DFT results

Q: What does OFR2 give for RhPt2Zn (Cmmm, No. 65) (biaxial ε∥ = -4.5%, (001) plane)?
A: The volume is 14 A^3/atom.

Task: estimate the DFT-r2SCAN result for GaAl2N3 (P4/nmm) (+1.2% biaxial strain in the (110) plane).
Answer: volume 9 A^3/atom

Q: What does vdW-DF-cx give for Ti2ZnN (P63/mmc)?
A: The volume is 13 A^3/atom.

Q: What does DFT-r2SCAN give for CoNi5Mg2C2 (I4/mmm, No. 139) (remark: doubtful: the cells may be in different spin or electronic states, so their differences needn't come from the stated change)?
A: The volume is 11 A^3/atom.

Q: What does DFT-r2SCAN give for BaNiZnAs2 (I-4m2)?
A: The volume is 21 A^3/atom.

Task: estimate the DFT-PBEsol result for Au4Cu (I4/mmm, No. 139).
Answer: volume 16 A^3/atom

Task: estimate the PET-OMAD-S (machine-learned potential) result for In3GaP4 (P-4m2, No. 115).
Answer: volume 24 A^3/atom

Task: estimate the DFT (LDA) result for Ba2MgAl2As4 (C2/m, No. 12).
Answer: volume 24 A^3/atom

Q: What does PET-MAD-S 1.6 (machine-learned potential) give for LiBrF2 (P63/mmc)?
A: The volume is 15 A^3/atom.

Q: What does HSE03 give for L12 ZrRh3 (biaxial ε∥ = +1.2%, (111) plane)?
A: The volume is 15 A^3/atom.
Measurements on unstrained ZrRh3 (Pm-3m) find a volume of 15.06 Å³/atom (diffraction).

Task: estimate the LAK result for TiRuAu2 (P4/mmm).
Answer: volume 16 A^3/atom

Task: estimate the DFT-PBEsol result for Mg3La (I4/mmm, No. 139).
Answer: volume 26 A^3/atom
Experiment gives Mg3La (Fm-3m) a volume of 26.16 Å³/atom (diffraction).

Q: What does DFT-PBEsol give for Y4LiZn (P4/mmm)?
A: The volume is 26 A^3/atom.

Task: estimate the r2SCAN+D4 result for RbAcTe2 (P63/mmc).
Answer: volume 44 A^3/atom

Q: What does DFT-HSE06 give for In2Al3GaAs4P2 (Cm, No. 8) (under 3 GPa pressure)?
A: The volume is 23 A^3/atom.

Task: estimate the DFT-r2SCAN result for Mg2AuAg (Fm-3m, No. 225) (input structure in space group I4/mmm).
Answer: volume 18 A^3/atom